Benchmark for C4H11NO2S (Pmn21)

### Volume
| source | value | notes |
|---|---|---|
| HSE06+D3 | 8.509 Å³/atom | calculated |
| r²SCAN+rVV10 | 8.34 Å³/atom | calculated |
| r²SCAN+D3(BJ)-ATM | 8.562 Å³/atom | calculated |
| SevenNet-0+D3(BJ) (machine-learned potential) | 8.306 Å³/atom | calculated |
| rVV10 | 8.498 Å³/atom | calculated |
| r²SCAN+D3(BJ) | 8.447 Å³/atom | calculated |
| lab | 8.89 Å³/atom | 100 K, diffraction |